Simulation summary

CdZn4S5 (space group Imm2) by PBEsol → calculated lowest direct bandgap 1.733 eV; vs experimental value: CdZn4S5 (alloy, F-43m): band gap 3.25 eV (film, 190 nm, optical absorption)
orthorhombic Rh3Co7(110) surface (space group No. 38), 5.8 Å film by HSE06 → electronic DOS in a window of about ±0.2 eV centered on the Fermi energy 0.267 states/eV per atom, spin polarization ratio near the Fermi energy -18.37 %, max. atomic spin moment m_s 2.267 μB
D019 Fe3Ga (space group P63/mmc), (10-10) surface, 8.8 Å film by HSEsol → electronic DOS in a window of about ±0.2 eV centered on the Fermi energy 0.288 states/eV per atom, spin polarization ratio near the Fermi energy -23.98 %, max. atomic spin moment m_s 3.043 μB
tetragonal ordered AuIn0.5Al1.5 (space group No. 115), Au_i⁰ center, 24-atom cell, from the pure elements by r2SCAN → E_f 0.98 eV
monoclinic Zr3Cr2N5 (space group No. 12) by PET-OMat-S (machine-learned potential) → bulk elastic modulus 233 GPa
tetragonal Zr5Fe4Rh(101) surface (space group No. 123), 12.4 Å film by HSE06 → net magnetic moment μ 0.52 μ_B/atom
BaPtSnGe2 (space group I4mm), Ag substituting for Pt, 1 in 5 by PBEsol → substitutional energy 1.37 eV
Sc3Pt4In (space group R-3m), neutral Sc vacancy (14-fold site), 32-atom cell, from the pure elements by PBEsol → E_f 3.48 eV
D019 Ti3In, Zn_In center, 1 in 6 by PET-OMat-S (machine-learned potential) → substitutional energy 0.25 eV
tetragonal FeIr5In4(110) surface (space group No. 123), 8.5 Å film by PBEsol+DMFT → largest paramagnetic-state d-shell local moment at long times 2.699 μB, largest instantaneous d-shell magnetic moment 2.892 μB
Fe3Al2Si3 (space group P-1), Ge substituting for Si (6-fold site), 1 in 12 by r2SCAN+rVV10 (remark: doubtful: it includes the strain energy of another functional's geometry) → substitutional energy 0.60 eV
hexagonal SrIn2N2(11-20) surface (space group No. 194), 7.0 Å film by LDA (remark: doubtful: it includes the strain energy of another functional's geometry) → surface formation energy 1.28 J m-2
MgZrAg, (110)-cut slab, about 12 Å thick (on the ordered crystal's own axes), with Au for the outermost Ag by r2SCAN → electronic DOS in a window of about ±0.2 eV centered on the Fermi energy 0.617 states/eV per atom
Sc4AsTe4 (space group C2/m), neutral Te vacancy (4-fold site), 27-atom cell by r2SCAN+SOC → electronic DOS in a window of about ±0.4 eV centered on the Fermi energy 0.469 states/eV per atom
B4As3P (space group P63mc) by PBEsol → m_e* 0.31 mₑ
tetragonal V2CuAl (space group No. 123) by PBEsol → electronic DOS in a window of about ±0.4 eV centered on the Fermi energy 0.839 states/eV per atom
triclinic Hf3Zr3RuS (space group No. 1) by PET-OMat-S (machine-learned potential) → mean atomic volume 20.7 Å³ per atom
orthorhombic IrPdSi2(010) surface (space group No. 26), 6.1 Å film by HSE06 → electronic DOS in a window of about ±0.2 eV centered on the Fermi energy 0.174 states/eV per atom
Hf2NiSi2 (space group P4/mbm), (100) surface, 6.1 Å film by HISS → E_vac − E_CBM 3.82 eV
rhombohedral ordered GeTe0.75Se0.25 (space group No. 166) by HSE06 (remark: doubtful: the gap is so narrow that the bands may be inverted) → m_e* 0.20 mₑ
tetragonal Sc4Zn (space group No. 139) by GAM → electronic DOS in a window of about ±0.2 eV centered on the Fermi energy 1.329 states/eV per atom
tetragonal scheelite BiVO4, As_V center, 1 in 4 by r2SCAN (remark: doubtful: it includes the strain energy of another functional's geometry) → substitutional energy 4.08 eV
CoPdSi (space group P4/nmm) by vdW-DF3-opt1 → electronic DOS in a window of about ±0.4 eV centered on the Fermi energy 0.858 states/eV per atom
Ba2CoZnN (space group P4/mmm), Ga substituting for Co, 1 in 6 by PBEsol → substitutional energy 0.74 eV
Pd10Au2SbAs (space group I4/mmm) by PBEsol → electronic DOS in a window of about ±0.4 eV centered on the Fermi energy 0.536 states/eV per atom, mixing energy relative to Pd5AuAs and Pd5AuSb in the P4/mmm structure 9.569 meV per atom
rhombohedral Sr3NiIrO6 (space group No. 167), In_Ni center, 1 in 4 by r2SCAN → max. atomic spin moment m_s 1.651 μB
tetragonal RuRh2Pd(110) surface (space group No. 123), 3.8 Å film by mTASK → vacuum work function 4.47 eV
trigonal InAlBP3(11-20) surface (space group No. 156), 7.4 Å film by r2SCAN → calculated lowest direct bandgap 1.201 eV
rhombohedral Sr2PdZn (space group No. 160), Pd_Zn⁰ center, 28-atom cell by HSE06 → electronic DOS in a window of about ±0.4 eV centered on the Fermi energy 0.506 states/eV per atom
tetragonal TaAg4 (space group No. 87) by r2SCAN → electronic DOS in a window of about ±0.4 eV centered on the Fermi energy 0.661 states/eV per atom, Hill shear modulus 35.62 GPa, E_VRH 98.31 GPa, elastic stiffness constant C11 171.0 GPa, elastic stiffness constant C12 110.4 GPa, elastic stiffness constant C13 125.0 GPa
TaV2W3 (space group P4/mmm), neutral C interstitial, 24-atom cell, from the pure elements by BEEF-vdW → E_f 0.00 eV
tetragonal NaCdPS4 (space group No. 82) by MACE-MPA-0 (machine-learned potential) (remark: without LO-TO splitting) → highest phonon wavenumber at q = 0 (without LO–TO splitting) 490 cm^-1